Task: estimate the GGA-PBEsol result for substitutional Cs in elemental barium (Ba) (Im-3m) (1 out of 32).
Answer: a-axis lattice constant 4.903 Å, average of the 8 shortest interatomic distances from the doping site 4.297 Å and per-atom volume change ΔV/V0 1.014 %

Q: What does DFT-LDA give for a Zr-on-Ti substitution (site 1 of 2) in TiWN (Cm) (x_Zr = 11.1%)?
A: The a-axis lattice constant is 5.096 Å, the unit cell dimension b is 8.818 Å, the lattice constant c is 4.749 Å, the average of the 3 shortest interatomic distances from the doping site is 2.148 Å and the per-atom volume change ΔV/V0 is 1.648 %.

Q: What does GGA-PBEsol give for La2AuCuSe4 (Pma2)?
A: The a-axis lattice constant is 7.690 Å, the unit cell dimension b is 7.589 Å, the lattice constant c is 6.396 Å, the mass per unit volume is 7.600 g cm⁻³, the ⟨dNN⟩ is 2.599 Å and the avg. distance from Au to its 3 NNs is 2.547 Å.

Q: What does r2SCAN meta-GGA give for a Na-on-Hf substitution (site 3 of 4) in Hf4ZrTi2IrSi8 (Pm) (x_Na = 25%)?
A: The a-axis lattice constant is 6.795 Å, the unit cell dimension b is 3.752 Å, the lattice constant c is 10.18 Å, the average of the 7 shortest interatomic distances from the doping site is 2.754 Å and the per-atom volume change ΔV/V0 is 1.199 %.

Task: estimate the rev-vdW-DF2 result for alpha-tin(II) oxide.
Answer: a-axis lattice constant 3.846 Å, lattice constant c 4.845 Å, mass per unit volume 6.243 g cm⁻³, ⟨dNN⟩ 2.246 Å and average layer-to-layer distance 4.846 Å
When it is measured, a = 3.804, c = 4.826 Å (tetragonal PbO (B10) type) and the density is 6.45 g/cm³ (given as specific gravity).

Q: What does GGA-PBE give for SnSi2O6 (C2)?
A: The a-axis lattice constant is 9.355 Å, the unit cell dimension b is 4.957 Å and the lattice constant c is 5.758 Å.

Task: estimate the r2SCAN meta-GGA result for a Na-on-Ag substitution in anti-CdI2-type disilver monofluoride (x_Na = 12.5%).
Answer: a-axis lattice constant 3.020 Å, lattice constant c 5.701 Å, average of the 3 shortest interatomic distances from the doping site 2.144 Å and per-atom volume change ΔV/V0 1.253 %

Q: What does GGA-PBE give for WMoAl10 (P312)?
A: The a-axis lattice constant is 4.912 Å and the lattice constant c is 8.880 Å.

Task: estimate the GGA-PBEsol result for HfZrC2 (R-3m).
Answer: a-axis lattice constant 3.280 Å, lattice constant c 32.14 Å, mass per unit volume 9.774 g cm⁻³, ⟨dNN⟩ 2.316 Å and minimum distance between any two atoms 2.309 Å

Q: What does r2SCAN meta-GGA give for an As-on-S substitution (site 1 of 4) in Cd2Zn3S4Se (R3m) (x_As = 6.25%)?
A: The a-axis lattice constant is 3.968 Å, the lattice constant c is 49.66 Å, the average of the 4 shortest interatomic distances from the doping site is 2.523 Å and the per-atom volume change ΔV/V0 is 0.536 %.

Task: estimate the r2SCAN meta-GGA result for SnSi5Ge6 (P3m1).
Answer: a-axis lattice constant 3.972 Å and lattice constant c 19.75 Å

Q: What does GGA-PBEsol give for a Fe-on-Co substitution (site 3 of 3) in TaWCo4 (P-6m2) (x_Fe = 4.17%)?
A: The a-axis lattice constant is 4.660 Å, the lattice constant c is 7.593 Å, the average of the 6 shortest interatomic distances from the doping site is 2.323 Å and the per-atom volume change ΔV/V0 is 0.136 %.

Q: What does GGA-PBEsol give for Sn5Ge11 (Pmm2)?
A: The a-axis lattice constant is 4.208 Å, the unit cell dimension b is 16.85 Å and the lattice constant c is 5.954 Å.

Q: What does r2SCAN+D3(BJ) give for HfSnSe4 (P2/m)?
A: The a-axis lattice constant is 6.195 Å, the unit cell dimension b is 3.776 Å, the lattice constant c is 6.644 Å, the mass per unit volume is 6.552 g cm⁻³, the ⟨dNN⟩ is 2.675 Å and the angle β between the conventional lattice vectors a and c is 91.52 deg.

Q: What does r2SCAN meta-GGA give for GaAl3As4 (Amm2)?
A: The a-axis lattice constant is 4.014 Å, the unit cell dimension b is 8.028 Å and the lattice constant c is 11.35 Å.

Task: estimate the GGA-PBE result for a Ga-on-Si substitution in β-cristobalite silicon(IV) oxide (I-42d) ((001)-oriented, in-plane biaxial strain of +1%, 1 of 8 sites doped).
Answer: a-axis lattice constant 5.092 Å, lattice constant c 7.573 Å, average of the 4 shortest interatomic distances from the doping site 1.826 Å and per-atom volume change ΔV/V0 3.235 %

Task: estimate the GGA-PBEsol result for a W-on-Ta substitution in TaMo (Cmmm) (1 out of 16).
Answer: a-axis lattice constant 3.197 Å, unit cell dimension b 4.593 Å, lattice constant c 4.441 Å, average of the 8 shortest interatomic distances from the doping site 2.747 Å and per-atom volume change ΔV/V0 -0.337 %

Task: estimate the GGA-PBEsol result for a Cl-on-S substitution in pyrite-type CdS2 (x_Cl = 12.5%).
Answer: a-axis lattice constant 6.327 Å, average distance from the impurity site to its closest neighbour 2.666 Å and per-atom volume change ΔV/V0 1.905 %

Task: estimate the PBE+D3(BJ) result for a S-on-Se substitution (next to 3 Sb) in BiSbSe2Br2 (P21/m) (1 out of 8).
Answer: a-axis lattice constant 8.216 Å, unit cell dimension b 4.044 Å, lattice constant c 10.29 Å, average of the 3 shortest interatomic distances from the doping site 2.625 Å and per-atom volume change ΔV/V0 -0.878 %

Q: What does GGA-PBEsol give for a film with its surfaces parallel to the (111) planes of dimagnesium germanide (Mg2Ge) (~11 Å thick)?
A: The a-axis lattice constant is 4.503 Å, the ⟨dNN⟩ is 2.718 Å and the separation of the outermost nuclei along the surface normal is 8.813 Å.

Q: What does GGA-PBE give for HfZr2Ti2N5 (I4/mmm)?
A: The a-axis lattice constant is 3.158 Å and the lattice constant c is 22.40 Å.

Task: estimate the GGA-PBE result for Mo6PtAl (Pm-3).
Answer: a-axis lattice constant 4.990 Å

Task: estimate the r2SCAN+D3(BJ) result for Ge substituting for Al (site 4 of 4) in Al4Se3S (P3m1) (1 in 16).
Answer: a-axis lattice constant 3.691 Å, lattice constant c 16.20 Å, average of the 4 shortest interatomic distances from the doping site 2.488 Å and per-atom volume change ΔV/V0 -1.163 %

Q: What does GGA-PBEsol give for substitutional N in hexagonal diamond elemental silicon (P63/mmc) (25% N-doped, under -1.5% (0001) epitaxial strain)?
A: The a-axis lattice constant is 3.769 Å, the lattice constant c is 5.247 Å, the average of the 4 shortest interatomic distances from the doping site is 2.110 Å and the per-atom volume change ΔV/V0 is -17.66 %.

Task: estimate the r2SCAN meta-GGA result for a Ge-on-Al substitution in fluorite-type Al2Cu (x_Ge = 25%).
Answer: a-axis lattice constant 5.736 Å, average of the 4 shortest interatomic distances from the doping site 2.490 Å and per-atom volume change ΔV/V0 0.170 %

Task: estimate the GGA-PBE result for a Hf-on-Zr substitution in ZrCuSiAs (P4/nmm) (1 out of 8).
Answer: a-axis lattice constant 3.672 Å, lattice constant c 9.681 Å, average of the 8 shortest interatomic distances from the doping site 2.786 Å and per-atom volume change ΔV/V0 -0.118 %

Task: estimate the r2SCAN meta-GGA result for K4Na4AsPCl2 (Pm).
Answer: a-axis lattice constant 8.105 Å, unit cell dimension b 4.924 Å and lattice constant c 8.729 Å

Task: estimate the PBE+D3(BJ) result for a Sb-on-S substitution in HfSTe (P-6m2) (1 out of 8).
Answer: a-axis lattice constant 3.707 Å, lattice constant c 12.73 Å, average of the 3 shortest interatomic distances from the doping site 2.854 Å and per-atom volume change ΔV/V0 3.176 %

Task: estimate the GGA-PBE result for an O-on-N substitution (next to 3 Ga and 3 Y) in YScGaN3 (P3m1) ((0001)-oriented, in-plane biaxial strain of -3%, 1 of 12 sites doped).
Answer: a-axis lattice constant 3.170 Å, lattice constant c 7.929 Å, average of the 6 shortest interatomic distances from the doping site 2.319 Å and per-atom volume change ΔV/V0 0.581 %

Q: What does r2SCAN meta-GGA give for Na2MgSiO4 (Pc)?
A: The a-axis lattice constant is 5.236 Å, the unit cell dimension b is 5.482 Å, the lattice constant c is 8.717 Å, the mass per unit volume is 2.690 g cm⁻³, the ⟨dNN⟩ is 1.834 Å and the angle β between the conventional lattice vectors a and c is 126.8 deg.
Experimentally, Na2MgSiO4 (Pc) has a = 5.26 Å (diffraction, on the paper's own axes).

Task: estimate the r2SCAN meta-GGA result for a Bi-on-Sn substitution (site 5 of 6) in Sn6Ge3Si5 (P1) (1 out of 12).
Answer: a-axis lattice constant 4.250 Å, unit cell dimension b 9.490 Å, lattice constant c 10.24 Å, average of the 4 shortest interatomic distances from the doping site 2.881 Å and per-atom volume change ΔV/V0 0.986 %

Q: What does PBE+D3(BJ) give for AsSbSeTe2 (R3m)?
A: The a-axis lattice constant is 4.068 Å, the lattice constant c is 28.77 Å, the mass per unit volume is 6.415 g cm⁻³, the ⟨dNN⟩ is 2.885 Å and the average layer-to-layer distance is 9.591 Å.